Computed values

| Compound | Symmetry | System | Theory | Remark | Result | lab value |
|---|---|---|---|---|---|---|
| AlB₂N₃ | No. 119 | -1% isotropic strain within the (100) plane | DFT-PBEsol | - | softest optical mode frequency at q = 0 (negative if unstable) 331.0 cm^-1; κl,avg (300 K) 207.6 W m⁻¹ K⁻¹; lattice contribution to the thermal conductivity normal to the c axis at room temperature 240.5 W m⁻¹ K⁻¹; isotopically pure lattice thermal conductivity κ_pure at room temperature, averaged over x, y and z 222.0 W m⁻¹ K⁻¹ | - |
| xenotime YPO4 | I41/amd | - | HSE06@PBE | - | computed min. direct gap 8.088 eV | optical gap = 8.55 eV (powder, 7 K, exciton peak in VUV luminescence excitation spectrum) |
| 3C-SiC | F-43m | - | DFT-PBE | - | average volume per atom 10.5 A^3/atom | volume = 10.35 Å³/atom (diffraction) |
| purple gold (AuAl₂) | - | - | DFT-r2SCAN | - | average volume per atom 18.1 A^3/atom | volume = 18.00 Å³/atom (diffraction) |
| Sc₃TiN₄ | No. 221 | - | PET-OMAD-S (machine-learned potential) | - | E_f -2.05 eV atom⁻¹ | - |
| zinc-blende AlP | F-43m | - | WC | - | average volume per atom 20.5 A^3/atom | - |
| Sc₂AlN₃ | No. 139 | - | TPSS | doubtful: it includes the strain energy of another functional's geometry | E_f -1.67 eV atom⁻¹ | - |
| NbZrN₂ | No. 129 | - | SevenNet-0 (machine-learned potential) | - | E_f -1.35 eV atom⁻¹ | - |
| InAl₂As₂Sb | No. 119 | - | DFT-PBEsol | - | average volume per atom 26.7 A^3/atom | - |
| TiMoN | I-4m2 | - | DFT-PBEsol | - | average volume per atom 11.7 A^3/atom | - |
| antifluorite K₂Te | - | - | DFT-PBE | - | electron effective mass 0.30 m_0 | - |
| Ba₂N | No. 166 | +3% isotropic strain within the (0001) plane | rVV10 | - | density of states N(E) averaged over approximately EF ± 0.2 eV 0.619 states/eV per atom; average Fermi velocity 2.787 10⁵ m/s | - |